| Compound | Symmetry | System | Functional | Remark | Result | experimental value |
|---|---|---|---|---|---|---|
| monoclinic FeTi6SbO16 | P2, No. 3 | - | r2SCAN+U | the magnetic order is undecided | highest magnetic moment on any atom 3.95 μ_B; magnetic polarization J 0.23 T; energy change from FM to the most stable non-FM ordering 0.0 meV per magnetic atom | - |
| cubic Ga4AsP3 | P-43m, No. 215 | - | r²SCAN | - | E_f -0.50 eV per atom | - |
| Bi3AsSe2 | C2/c | - | r2SCAN+rVV10 | - | E_f -0.13 eV per atom | - |
| LaYTc2O10 | P-4m2 | - | r²SCAN | - | magnetic moment per atom 0.00 Bohr magnetons per atom | - |
| monoclinic TmHO | P21/c, No. 14 | - | r²SCAN | - | E_f -2.53 eV per atom | - |
| rhombohedral Al4Si4C7 | R-3m, No. 166 | temperature: 300 | r²SCAN | - | lattice thermal conductivity along the c axis at 300 K (BTE, r2SCAN) 43.61 W m-1 K-1 | - |
| orthorhombic KC4 | Immm, No. 71 | - | r2SCAN+rVV10, quasi-harmonic to first order | - | mean linear thermal expansion coefficient at 300 K from r2SCAN 16.8 ppm/°C; mean αL (r²SCAN, 300–1000 K) 18.3 ppm/°C; Grüneisen γ (300 K, r²SCAN) 0.80; (∂P/∂T)_V at 300 K (r2SCAN) 0.86 MPa/K | - |
| Y4Cu2O7 | C2/m | (110) surface | r2SCAN+U | - | surface energy σ 0.74 J m-2 | - |
| La2MoO6 | I41/acd | - | HSE06 | - | calculated smallest direct band-gap energy Eg,dir 4.14 eV | optical gap = 3.65 eV (at an unstated temperature, by reflection spectroscopy, on a powder) |
| orthorhombic TaVP4 | Pmc21, No. 26 | - | r²SCAN | the magnetic order is undecided | magnetic moment per atom 0.17 Bohr magnetons per atom | - |
| (11-2)-oriented alpha-carbon tetrafluoride surface | - | - | r2SCAN+rVV10 | - | surface energy σ 0.10 J m-2 | - |
| hexagonal ScZr7N8 | P-6m2, No. 187 | - | r2SCAN+rVV10 | - | shear modulus 156 GPa; Young's modulus 389 GPa | - |
| In2S3 | R3m | - | r²SCAN | - | shear modulus 15 GPa; Young's modulus 39 GPa | - |
| tetragonal SnGe2Si | I-42d, No. 122 | temperature: 300 | Boltzmann equation in the hybrid HSE06 | - | directionally averaged HSE06 κL at 300 K 29.8 W m-1 K-1; HSE06 Boltzmann-transport lattice thermal conductivity κl along the poorest-conducting direction at 300 K 27.11 W m-1 K-1; max-to-min anisotropy ratio of the phonon thermal conductivity at 300 K from HSE06 BTE calculations 1.15; average fractional linewidth Γ/ω at T = 300 K from the HSE06 phonon BTE 0.25 %; coherence (tunnelling) conductivity normalised to total κL at 300 K (HSE06 + BTE) 0.54 % | - |
| orthorhombic In4S3 | Pnnm, No. 58 | carriers: holes | HSE06 | - | HSE06 hole effective mass along the lightest direction 0.20 m0; largest principal hole effective mass (HSE06) 1.60 m0; assured m*_DOS,h (HSE06) 0.53 m0; hole Fermi surface complexity factor (HSE06) 1.7; assured valence-band Fermi surface complexity factor Nv*K* from HSE06 1.7; smallest HSE06-calculated vertical energy distance from the hole band to the next band near the VB edge 0.06 eV | - |
| monoclinic yttrium oxyorthogermanate | C2/c, No. 15 | - | HSE06 | - | E_f -3.05 eV per atom | - |
| rhombohedral MgHf3S6 | R-3, No. 148 | - | r2SCAN+rVV10 | - | volumetric mass density 6.09 g/cc; energy above the convex hull of competing phases 25 meV/atom; E_coh per atom 5.79 eV per atom; electronic DOS g(EF) 0.33 per eV per atom | - |
| BeCl2 | Pa-3 | element: Be, hole: whole | r2SCAN, with a whole hole | - | Be K-edge E0 (first inflection, FCH) 117.6 eV; energy of the first absorption maximum at the beryllium K edge in the full-core-hole (FCH) approximation 118.0 eV; Be K-edge XANES first-peak cross section (full core hole) 28.360 Mb; position of the beryllium K-edge absorption maximum in the full core-hole (FCH) approximation 118.0 eV | - |
| (11-2)-oriented triclinic Tb4CoFeAlCrO12 surface | P-1, No. 2 | - | r2SCAN+rVV10 | - | surface energy σ 1.84 J m-2 | - |
| tetragonal Ir2Al3 | I4/mmm, No. 139 | - | vdW-DF-cx | - | volumetric mass density 11.08 g/cc; electronic DOS g(EF) 0.559 per eV per atom | - |
| hexagonal ScTa3O6 | P63/mcm, No. 193 | - | r²SCAN | - | mean atomic volume 11.8 A^3/atom | - |
| monoclinic bismuth monoselenide | C2/m, No. 12 | - | rev-vdW-DF2 | - | E_f -0.07 eV per atom | BiSe (P-3m1): formation enthalpy = -44 kJ/mol (298.15 K, solution calorimetry) |
| tetragonal Tl2InGaTe4 | P42/mcm, No. 132 | - | strained cells' levels (r2SCAN, without spin-orbit coupling) | - | electron deformation potential 1.6 eV | - |
| PdPt2Ga6 | P-3m1 | - | r²SCAN | - | E_f -0.56 eV per atom | - |